Calculated properties

Q: What does r2SCAN-L give for Zn2InSb2 (space group I4/mmm)?
A: The V/N is 26 Å3/atom.

Q: What does DFT-LDA give for CuAu-ordered CuInS2 (space group P-4m2) (+1.6% biaxial strain in the (001) plane)?
A: The V/N is 20 Å3/atom.
As measured, unstrained CuInS2 (I-42d) has a volume of 21.20 Å³/atom (diffraction).

Task: estimate the PET-MAD-S 1.6 (machine-learned potential) result for NaLiZnS₂ (space group I-4m2).
Answer: V/N 19 Å3/atom

Q: What does r2SCAN meta-GGA give for Al₆C₃N₂ (space group R-3m) (+1% [1-100] uniaxial strain)?
A: The V/N is 11 Å3/atom.
As measured, unstrained Al6C3N2 (R-3m) has a volume of 11.08 Å³/atom (diffraction).

Q: What does rigid-ion Morse (force field) give for ordered Mg₀.₅Zn₀.₅O (space group Cm)?
A: The V/N is 12 Å3/atom.

Task: estimate the WC result for RbMnSb (space group P4/nmm) (remark: not the ground state).
Answer: V/N 30 Å3/atom
Measurements on RbMnSb (P4/nmm) find a volume of 31.60 Å³/atom (diffraction).

Task: estimate the HSE06 hybrid DFT result for NaAg3HfS4 (space group Imm2).
Answer: V/N 27 Å3/atom

Task: estimate the rVV10 result for SbMnSe5 (space group P21/m).
Answer: V/N 26 Å3/atom

Q: What does r2SCAN meta-GGA give for Pb₂H₃Cl (space group P-3m1)?
A: The V/N is 17 Å3/atom.

Q: What does DFT (PBEsol) give for Cu2ZnTiS4 (space group I-4)?
A: The V/N is 18 Å3/atom.

Q: What does DFT (PBEsol) give for BaAsO₃ (space group Fm-3m)?
A: The V/N is 13 Å3/atom.

Q: What does PET-OMat-S+D3(BJ) (machine-learned potential) give for MnC₄N₆ (space group P4₂/mnm) (remark: not the ground state)?
A: The V/N is 16 Å3/atom.
In the lab, MnC4N6 (Pnnm) shows a volume of 15.27 Å³/atom (123 K, diffraction).

Q: What does MS0 give for AuCd₂InSe₄ (space group I-42m)?
A: The V/N is 28 Å3/atom.

Q: What does r2SCAN meta-GGA give for Ba2Nb5O9 (space group P4/mmm) (+3% biaxial strain in the (001) plane)?
A: The V/N is 14 Å3/atom.
When unstrained Ba2Nb5O9 (P4/mmm) is measured, the volume is 13.29 Å³/atom (diffraction).

Task: estimate the r2SCAN meta-GGA result for SrPb₅Te₆ (space group C2/m) (ε_biax = -1.5% in the (001) plane).
Answer: V/N 35 Å3/atom

Task: estimate the DFT (PBEsol) result for trirutile Ta₂VO₆ (ε_biax = +1% in the (001) plane) (remark: not the ground state).
Answer: V/N 11 Å3/atom
When unstrained Ta2VO6 (P42/mnm) is measured, the volume is 11.05 Å³/atom (diffraction).

Task: estimate the PET-OMat-S (machine-learned potential) result for TiCrAs2 (space group Pmc21).
Answer: V/N 17 Å3/atom

Q: What does PET-MAD-S 1.6 (machine-learned potential) give for BaRuO₃ (space group P6₃mc) (ε_biax = -1.5% in the (10-10) plane)?
A: The V/N is 14 Å3/atom.
When unstrained BaRuO3 (R-3m) is measured, the volume is 13.78 Å³/atom (diffraction).

Q: What does HSE12 give for Zr3Pd4Si4 (space group Immm)?
A: The V/N is 16 Å3/atom.

Task: estimate the SevenNet-l3i5 (machine-learned potential) result for Ba₂Pb₄HfO₈ (space group I4/mmm).
Answer: V/N 20 Å3/atom

Task: estimate the r2SCAN meta-GGA result for ordered Cd₀.₂₅Mg₀.₇₅Se (space group I-42m).
Answer: V/N 27 Å3/atom

Task: estimate the SOGGA11 result for Ir8Ni3 (space group C2/m) (at 5 GPa).
Answer: V/N 13 Å3/atom

Task: estimate the DFT (PBEsol) result for ordered MgS₀.₅Se₀.₂₅Te₀.₂₅ (space group P3m1) (ε_biax = -2% in the (0001) plane).
Answer: V/N 25 Å3/atom

Task: estimate the rev-vdW-DF2 result for La₂GeCl₂ (space group R-3m) (ε_biax = +1.6% in the (0001) plane).
Answer: V/N 31 Å3/atom